Calculated properties

Al9Fe3Y2 (space group Cmcm); r²SCAN; cell volume per atom 16.2 Å3/atom
Hg2O6PbU (space group R-3); r²SCAN; cell volume per atom 15.7 Å3/atom
La6P2S3Se (space group C2/m); r2SCAN+rVV10; cell volume per atom 26.5 Å3/atom
TiRuGe (space group P-62m); r²SCAN; cell volume per atom 14.9 Å3/atom
La3Ru2Sn2 (space group Immm); r²SCAN; cell volume per atom 27.8 Å3/atom
F9Fe10O11 (space group Pm); r2SCAN+U; cell volume per atom 10.9 Å3/atom
Au3Sc2 (space group I4/mmm); r²SCAN; cell volume per atom 18.8 Å3/atom
Fe5TaTi6 (space group Immm); r²SCAN; cell volume per atom 14.2 Å3/atom
AgF6TlZn (space group P-31c); r²SCAN; cell volume per atom 14.9 Å3/atom
Hf3InZr2 (space group Cmmm); r²SCAN; cell volume per atom 22.3 Å3/atom
Tl3CoBr6 (space group Cmc21); r2SCAN+U+rVV10; cell volume per atom 33.7 Å3/atom
CsAcMgS3 (space group P21/m); r2SCAN+rVV10; cell volume per atom 33.9 Å3/atom
Tl2Zn(SO4)2·6H2O (space group P21/c); r²SCAN; cell volume per atom 10.9 Å3/atom
MnO2Ra (space group P3121); r2SCAN+U; cell volume per atom 18.5 Å3/atom
C6H20BGaO (space group P-1); r2SCAN+rVV10; cell volume per atom 8.4 Å3/atom [expt.: volume = 9.39 Å³/atom (190 K, diffraction)]
NbO4Ti (space group P-1); r2SCAN+U; cell volume per atom 11.3 Å3/atom
Cu3ScZr2 (space group Cmmm); r²SCAN; cell volume per atom 17.2 Å3/atom
HfNb2Ta8 (space group C2/m); r²SCAN; cell volume per atom 18.4 Å3/atom
Al3Ga2NiSc3 (space group P-62m); r²SCAN; cell volume per atom 17.0 Å3/atom
AcOPRe (space group P4/nmm); r²SCAN; cell volume per atom 18.8 Å3/atom
SrMgCuZn2 (space group Imm2); r²SCAN; cell volume per atom 20.9 Å3/atom
MgPd2Zn2 (space group P4/mbm); r²SCAN; cell volume per atom 15.2 Å3/atom
AlLa2Ni16 (space group R3m); r²SCAN; cell volume per atom 12.9 Å3/atom
Mg3Pt3Zn2 (space group Immm); r²SCAN; cell volume per atom 15.2 Å3/atom